DFT results

Within PBE, niobium phosphide (NbP) in I4_1md (remark: doubtful: it includes the strain energy of another functional's geometry) is found to have an E_form of -1.05 eV atom⁻¹. Within PBEsol, Nb2MoN3 (niobium molybdenum nitride) in P-6m2 (ε_[1-100] = +1.5%, uniaxial) is found to have an average volume per atom of 10.3 Å^3/atom. Within PBE, SnMoN2Br2 in P-6m2 (remark: doubtful) is found to have a D(E) averaged from about 0.2 eV below to about 0.2 eV above EF of 0.188 states/eV per atom and a maximum site-projected spin moment of 0.901 μB. Within PBE, Ta2WPtSi4 (tantalum tungsten platinum silicide) in Pm (uniaxially strained by +1.5% along [010], zero transverse strain) is found to have a D(E) averaged from about 0.2 eV below to about 0.2 eV above EF of 0.594 states/eV per atom, a strain energy of 2.400 meV atom⁻¹ and a stress along the uniaxial loading direction (positive for tension) of 3.333 GPa. Sc4InN5 in R-3m (+2.4% biaxial strain in the (0001) plane) was studied in PBE, where its lattice constant a equals 3.308 Å, its c-axis length equals 38.85 Å, its ρ_calc equals 4.934 g/cm³, its mean nearest-neighbour (NN) spacing equals 2.296 Å, its smallest first-neighbour distance of indium equals 2.355 Å and its distance from In to its farthest first-shell neighbor equals 2.355 Å. Measurements on unstrained SrRuO3 (orthorhombic distorted perovskite (GdFeO3 type), Pnma) find a saturation moment per atom of 0.28 μB (high-field magnetization). Within vdW-DF-cx, tetragonal SRO in I4/mcm ((001) biaxial strain, ε = +2.4%) is found to have a magnetization M of 0.26 μB per atom. Ta2AsP in Imm2 was studied in PBEsol (remark: doubtful: the k-mesh, or the interpolation on it, may be too coarse), where its D(E) averaged from about 0.2 eV below to about 0.2 eV above EF equals 0.135 states/eV per atom. Within PBEsol, NaLiAl2O4 (sodium lithium aluminum oxide) in C2/m is found to have a lattice constant a of 10.22 Å, a lattice constant b of 2.842 Å, a c-axis length of 4.934 Å, a ρ_calc of 3.468 g/cm³, a mean nearest-neighbour (NN) spacing of 1.988 Å and a cell angle beta (conventional cell) of 98.96 deg. Within LAK, barium carbide (BaC2) in I4/mmm (keeping the CaC2 lattice) is found to have a theoretical band gap of 0.16 eV. Cu2O in Pn-3m (-0.75% biaxial strain in the (001) plane) was studied in rigid-ion Morse (force field), where its strain energy equals -0.113 meV atom⁻¹ and its mean in-plane stress (negative in compression) equals 0.182 GPa. Within MACE-MPA-0 (machine-learned potential), CaHfB4C4 in P4/m is found to have an E_form of -0.30 eV atom⁻¹. Within PBE, cubic lead titanate (Pmmm initial structure) is found to have a theoretical direct gap Eg,dir of 1.549 eV. Within rSCAN, Ca2PbP2 (calcium lead phosphide) in P-4m2 is found to have a hole effective mass (harmonic mean over directions) of 0.400 mₑ. Within r2SCAN, TlMnTiO4 in Pnma is found to have a magnetization M of 0.00 μB per atom. Fe4SeTe3 in P4mm was studied in PBE+D3(BJ), where its average volume per atom equals 19.6 Å^3/atom. In2NAs in R3m (ε_[0001] = -2%, uniaxial) was studied in PBEsol, where its theoretical band gap equals 0.00 eV.